| Compound | Symmetry | Case | Theory | Remark | Result | expt. |
|---|---|---|---|---|---|---|
| In2Al2P3As | P3m1 | - | PET-OMat-S (machine-learned potential) | - | formation energy per atom -0.4 eV/atom | - |
| VCu3 | Pm-3m, #221 | - | EV93 | - | magnetic moment 0.8 Bohr magnetons per atom | - |
| Rb4ClBr3 | Pm-3m, #221 | uniaxial [110] strain of +1.2% | PET-MAD-S 1.6+D3(BJ) (machine-learned potential) | - | volume 39 Å³/atom | - |
| IrSnTe | P21/c | -1.5% biaxial strain in the (001) plane | PBEsol | doubtful: two programs disagree under PBEsol | strain energy per atom 8.545 meV per atom | - |
| open-framework Si (Si24) | - | uniaxial [010] strain of -0.8% | HSE06 | - | a-axis length 3.834 Å; unit-cell edge length b 10.61 Å; lattice constant c 12.71 Å; ρ_calc 2.165 g cm⁻³; average nearest-neighbor distance 2.331 Å; shortest Si nearest-neighbour distance 2.323 Å | Si (Cmcm): a = 3.815, b = 10.684, c = 12.628 Å (single crystal, 100 K, single-crystal X-ray diffraction, on the paper's own axes); unstrained Si (Si24, Cmcm): density 2.163 g/cm³ |
| AgSnSb2 | Cmmm, #65 | - | r²SCAN | - | mean carrier speed at the Fermi energy 8.662 10⁵ m/s | - |
| GeSn2S6 | R-3, #148 | - | r²SCAN+rVV10 | - | electron effective mass 0.42 m₀ | - |
| RbPbIrH6 | F-43m, #216 | - | r²SCAN | - | formation energy per atom -0.2 eV/atom | - |
| Ga5P3As2 | I-4m2 | - | SOGGA | - | volume 21 Å³/atom | - |
| HfNb2Mo3 | Cmmm, #65 | - | MACE-MPA-0 (machine-learned potential) | without LO-TO splitting | highest-frequency Γ mode without LO–TO splitting 216 1/cm | - |
| SrIrZn2 | R3m, #160 | - | r²SCAN | - | phonon resistivity ρph perpendicular to c at T = 300 K 25.45 μΩ·cm; phonon-limited resistivity along the c axis at 300 K 81.79 μΩ·cm; electron-phonon coupling strength λ 0.504; electron mean free path λ (300 K) 6.588 nm | - |
| Ga2Al5As2Sb5 | R3m | - | LDA | - | volume 27 Å³/atom | - |
| KGaO2 | P63/mmc | - | LDA | - | elastic stiffness constant C33 261.8 GPa; elastic stiffness constant C44 56.66 GPa; Poisson's ratio νH in the Hill approximation 0.281; polycrystalline longitudinal elastic wave velocity vl 6.659 km s⁻¹; aggregate shear-wave velocity VS 3.676 km s⁻¹; θD from elastic constants 539.6 K | - |
| BeCdO2 | I-42d | at 12 GPa | PBEsol | without LO-TO splitting | highest-frequency Γ mode without LO–TO splitting 795 1/cm | - |
| Ca2AuIn3 | Cm, #8 | - | HSEsol+SOC | - | near-Fermi-level density of states (DOS, window half-width ≈ 0.2 eV) 0.302 states/eV per atom | - |
| Bi3SbO2Te4 | Cm, #8 | - | LDA | - | electron effective mass 0.18 m₀ | - |
| Ga2BP3 | Cmc21 | +1.5% uniaxial strain along [010] | PBEsol | without LO-TO splitting | highest-frequency Γ mode without LO–TO splitting 691 1/cm | - |
| TiWRu4Al2 | P4/mmm | - | GAM | - | formation energy per atom -0.6 eV/atom | - |
| IrRhIn2 | Fm-3m, #225 | - | PBEsol+SOC | - | near-Fermi-level density of states (DOS, window half-width ≈ 0.2 eV) 0.579 states/eV per atom; mean carrier speed at the Fermi energy 3.857 10⁵ m/s | - |
| AuBiS2 | R-3m, #166 | (0001) plane strained biaxially by +1.5%, remaining dimensions unchanged | r²SCAN | without LO-TO splitting | highest-frequency Γ mode without LO–TO splitting 379 1/cm | - |
| YTaN2O | Fmm2, #42 | - | r²SCAN | - | volume 12 Å³/atom | - |
| Pt10CuNi | Imm2, #44 | - | r²SCAN | - | near-Fermi-level density of states (DOS, window half-width ≈ 0.4 eV) 1.248 states/eV per atom; spin polarization near EF -21.24 %; largest single-site spin moment (m_max) 1.139 Bohr magnetons | - |
| Ga2B2As3Sb | R3m, #160 | - | r²SCAN | - | formation energy per atom 0.0 eV/atom | - |
| NbC | P-6m2, #187 | - | LDA | - | formation energy per atom -0.2 eV/atom | NbC (Fm-3m): formation enthalpy -140.7 kJ/mol, or -0.7291 eV/atom (298 K) |
| NbHfTaC3 | Imm2, #44 | at the lattice parameters of VHfTaC3 | HSEsol | - | theoretical Eg 0.0 eV | - |
| HgPbS2 | P-4m2 | - | LDA | - | theoretical minimum direct energy gap 0.773 eV | - |
| Sc2InGaN4 | Amm2, #38 | uniaxial [100] strain of -1.2% | HSE06 | - | theoretical Eg 2.6 eV | - |
| RbHgF | P4/nmm | - | PBEsol | without LO-TO splitting | highest-frequency Γ mode without LO–TO splitting 182 1/cm | - |
| HgMg3Te4 | Amm2, #38 | - | DD-RSH-CAM | - | theoretical minimum direct energy gap 2.127 eV | - |
| In2GaP3 | I-4m2, #119 | P = 2 GPa | HSE06 | - | theoretical minimum direct energy gap 1.822 eV | - |
| Hf2IrNi3 | R-3m, #166 | - | PBEsol | doubtful | ħω_p (directional average) 3.508 eV; in-plane Drude plasma frequency 3.516 eV; Drude plasma energy ħω_p along the c axis 3.493 eV | - |
| Cs2GaCl5 | I4mm, #107 | - | PBEsol | - | ε∞ (isotropic average) 2.693; mean long-wavelength refractive index 1.641; birefringence (ne − no) -0.039 | - |